Compound  Space group  Method  Remark  Result  experiment
orthorhombic Tm$_{2}$S$_{2}$ICl  Pmm2  r2SCAN+rVV10  4f levels left out  theoretical lowest direct bandgap 2.93 eV; theoretical band gap with SOC 2.79 eV; theoretical minimum direct band gap with spin-orbit coupling 2.79 eV  -
Tl2Ag2Se3S  C2  DFT-HSE06  -  theoretical lowest direct bandgap 0.15 eV; theoretical band gap with SOC 0.11 eV; theoretical minimum direct band gap with spin-orbit coupling 0.11 eV  -
RaB2H6  R3m  DFT-HSE06  -  theoretical lowest direct bandgap 5.00 eV; theoretical band gap with SOC 4.77 eV; theoretical minimum direct band gap with spin-orbit coupling 5.00 eV  -
tetragonal WRb$_{2}$Br$_{2}$Cl$_{4}$  I4/mmm  r2SCAN+U+rVV10  -  theoretical lowest direct bandgap 1.61 eV; theoretical band gap with SOC 1.50 eV  -
La2NiTiO6  P21/c  DFT-HSE06  -  theoretical lowest direct bandgap 4.59 eV  -
orthorhombic bromine trifluoride  Cmc2$_{1}$  DFT-HSE06  -  theoretical lowest direct bandgap 4.38 eV; theoretical band gap with SOC 4.02 eV  -
monoclinic gallium niobate  C2/m  GW (G₀W₀@r2SCAN)  -  theoretical lowest direct bandgap 5.94 eV; quasiparticle renormalization factor Z at the VBM 0.76; quasiparticle residue at the bottom of the conduction band 0.79; theoretical band gap with SOC 5.73 eV; theoretical minimum direct band gap with spin-orbit coupling 5.94 eV  -
coffinite (uranium(IV) silicate)  -  DFT-HSE06  -  theoretical lowest direct bandgap 3.20 eV  -
Cu6PS5Br  R3c  DFT-HSE06  -  theoretical lowest direct bandgap 1.96 eV; theoretical band gap with SOC 1.95 eV  Cu6PS5Br (F-43m): band gap 2.2 eV (powder, UV-vis-NIR diffuse reflectance)
triclinic Ba$_{2}$C$_{4}$O$_{4}$N$_{4}$  P$\bar{1}$  GW (G₀W₀@r2SCAN)  -  theoretical lowest direct bandgap 6.99 eV; quasiparticle renormalization factor Z at the VBM 0.79; quasiparticle residue at the bottom of the conduction band 0.83; theoretical band gap with SOC 6.94 eV; theoretical minimum direct band gap with spin-orbit coupling 6.99 eV  -
orthorhombic Rh$_{2}$TaYSb$_{2}$  Pmn2$_{1}$  DFT-HSE06  -  theoretical lowest direct bandgap 1.39 eV; theoretical band gap with SOC 1.17 eV; theoretical minimum direct band gap with spin-orbit coupling 1.38 eV  -
rhombohedral Ba$_{2}$AsI  R$\bar{3}$m  DFT-HSE06  -  theoretical lowest direct bandgap 1.81 eV; theoretical band gap with SOC 1.76 eV; theoretical minimum direct band gap with spin-orbit coupling 1.76 eV  -
triclinic C$_{8}$H$_{20}$AgBiI$_{5}$N  P$\bar{1}$  DFT-HSE06  -  theoretical lowest direct bandgap 3.52 eV; theoretical band gap with SOC 2.41 eV; theoretical minimum direct band gap with spin-orbit coupling 2.41 eV  -
Mn2ZrSe4  P4122  DFT-HSE06  -  theoretical lowest direct bandgap 1.04 eV  -
trigonal ThInNaBr$_{6}$  P$\bar{3}$1c  DFT-HSE06  -  theoretical lowest direct bandgap 3.81 eV; theoretical band gap with SOC 3.53 eV; theoretical minimum direct band gap with spin-orbit coupling 3.76 eV  -
rhombohedral Sn$_{3}$NiCu$_{2}$S$_{8}$  R$\bar{3}$m  DFT-HSE06  -  theoretical lowest direct bandgap 1.42 eV; theoretical band gap with SOC 1.34 eV  -
PrH2Cl  R-3m  DFT-HSE06  4f levels left out  theoretical lowest direct bandgap 2.72 eV  -
orthorhombic VBeRb$_{2}$S$_{4}$  Fddd  DFT-HSE06  -  theoretical lowest direct bandgap 1.84 eV  -
Bi2BrF5  Immm  DFT-r2SCAN  -  theoretical lowest direct bandgap 3.96 eV; theoretical band gap with SOC 3.00 eV  -
tetragonal TlFeAs$_{2}$O$_{8}$  I$\bar{4}$m2  DFT-HSE06  -  theoretical lowest direct bandgap 3.44 eV; theoretical band gap with SOC 3.44 eV  -
orthorhombic NiNa$_{2}$O$_{3}$  Fddd  DFT-HSE06  -  theoretical lowest direct bandgap 2.70 eV; theoretical band gap with SOC 2.52 eV  -
rhombohedral CoCaNa$_{2}$Cl$_{6}$  R3  r2SCAN+U  -  theoretical lowest direct bandgap 3.63 eV  -
C12H8N4S  C2/c  DFT-HSE06  -  theoretical lowest direct bandgap 3.62 eV; theoretical band gap with SOC 3.56 eV  -
orthorhombic Zn$_{2}$GeAs$_{4}$  Pnma  DFT-r2SCAN  -  theoretical lowest direct bandgap 0.94 eV  -
ZrTi3Se6  R-3  DFT-HSE06  -  theoretical lowest direct bandgap 0.49 eV  -
orthorhombic NbCuK$_{2}$S$_{4}$  Fddd  DFT-HSE06  -  theoretical lowest direct bandgap 2.78 eV; theoretical band gap with SOC 2.40 eV  -
rhombohedral RbIF$_{6}$  R$\bar{3}$  DFT-HSE06  -  theoretical lowest direct bandgap 5.26 eV; theoretical band gap with SOC 4.79 eV; theoretical minimum direct band gap with spin-orbit coupling 4.83 eV  -
monoclinic ZnNaKP$_{2}$O$_{7}$  P2$_{1}$/c  DFT-r2SCAN  -  theoretical lowest direct bandgap 5.13 eV  -
monoclinic C$_{8}$H$_{4}$N$_{4}$S$_{2}$  P2$_{1}$/c  DFT-HSE06  -  theoretical lowest direct bandgap 2.69 eV; theoretical band gap with SOC 2.69 eV  -
monoclinic CdCu$_{2}$I$_{3}$Br  Cm  DFT-HSE06  -  theoretical lowest direct bandgap 2.39 eV; theoretical band gap with SOC 2.21 eV; theoretical minimum direct band gap with spin-orbit coupling 2.21 eV  -
InGaAl2Cl8  P-3m1  DFT-HSE06  -  theoretical lowest direct bandgap 4.88 eV; theoretical band gap with SOC 4.70 eV  -
tetragonal EuBiP$_{2}$O$_{8}$  I$\bar{4}$m2  DFT-HSE06  -  theoretical lowest direct bandgap 2.84 eV  -